Computed values

[GFN1-xTB (tight binding)] C (space group No. 166), -2% biaxial strain in the (0001) plane (remark: without LO-TO splitting): maximum zone-center phonon frequency (no LO-TO splitting) = 1635 cm^-1 [experiment: unstrained C (diamond, Fd-3m): highest zone-centre phonon 1332.3 cm⁻¹ (Raman)]
[r2SCAN+D4] CsTe2O6 (space group No. 227): atomic volume = 16 A^3/atom [experiment: volume 15.27 Å³/atom (233 K, diffraction)]